When PtSc2SnO6 (R3) is calculated with DFT-PBEsol, the volume per atom is 12.1 A^3/atom.

We ran DFT (r2SCAN) on monoclinic BaS6 (C2/c, no. 15) and found that its volume per atom is 27.8 A^3/atom.

We ran DFT (r2SCAN) on monoclinic Ta3Zr2Fe2 (C2/m, no. 12) (+2.4% isotropic strain within the (001) plane) and found that its density of states N(E) averaged over approximately EF ± 0.2 eV is 0.940 states/eV per atom, its strain energy is 8.338 meV/atom and its average in-plane stress (tensile positive) is 2.359 GPa.

We ran GW (G₀W₀@LDA) on trigonal Al3P2As (P3m1, no. 156) (at a pressure of 2 GPa) and found that its calculated energy band gap is 1.82 eV.

We ran DFT (LDA) on orthorhombic Au2CdGeTe4 (Pmm2, no. 25) and found that its calculated energy band gap is 0.00 eV.

When monoclinic CCl3F3Si (C2/m, no. 12) (at a pressure of 2 GPa) is calculated with DFT (LDA), the volume per atom is 16.6 A^3/atom. In experiments on CCl3F3Si (C2/m) at ambient pressure, the volume is 21.24 Å³/atom (diffraction).

When triclinic C20H16Br2 (P-1, no. 2) (+1.5% biaxial strain parallel to (001), zero out-of-plane strain) is calculated with HSE06+D3, the calculated minimum direct energy gap is 4.381 eV, the strain energy is -0.036 meV/atom and the average in-plane stress (tensile positive) is 0.293 GPa.

When HfSn4Se10 (P-3m1) is calculated with EV93, the average electron effective mass is 0.51 m₀.

When tetragonal zircon BiVO4 (I41/amd) (+2.4% biaxial strain in the (001) plane) is calculated with DFT (r2SCAN), the volume per atom is 14.9 A^3/atom. Experimentally, unstrained BiVO4 (I41/amd) has a volume of 14.63 Å³/atom (diffraction).

We ran DFT (r2SCAN) on Al2GaP2As (I4mm) and found that its E_f is -0.22 eV/atom.

When Pb2Zn6Se4Te3S (Fmm2) is calculated with PET-OMat-S (machine-learned potential) (remark: without LO-TO splitting), the maximum zone-center phonon frequency (no LO-TO splitting) is 290 cm^-1.

We ran DFT (LDA) on rhombohedral ordered In0.25Sc0.75N (R3m, no. 160) (+3.6% isotropic strain within the (0001) plane) and found that its calculated minimum direct energy gap is 1.826 eV.

We ran MACE-MPA-0 (machine-learned potential) on BaSr2Ti3O9 (P4/mmm) (+3% biaxial strain in the (100) plane) and found that its volume per atom is 13.0 A^3/atom.

We ran DFT-PBEsol on tetragonal Mn6ZnSiN2 (P4/mmm, no. 123) and found that its density ρ is 7.305 g/cm³, its average nearest-neighbor distance is 2.003 Å, its lattice parameter a is 3.694 Å, its c-axis lattice parameter is 7.513 Å and its average distance from the Si site to its 12 nearest neighbors is 2.559 Å.

When TaN (P-62m) (+3% uniaxial strain along [1-100], other dimensions held) is calculated with DFT (LDA) (remark: doubtful: the average over energy may be far from the value at the Fermi level itself, and can even change the other way), the density of states N(E) averaged over approximately EF ± 0.2 eV is 0.112 states/eV per atom.

When RhCo3 (P-6m2) (-0.5% uniaxial strain along [0001]) is calculated with DFT (LDA), the density of states N(E) averaged over approximately EF ± 0.2 eV is 1.333 states/eV per atom, the average electron speed at the Fermi level is 2.542 10⁵ m/s, the DOS spin polarization near EF is -0.92 % and the largest local spin magnetic moment μ_spin is 1.628 μB.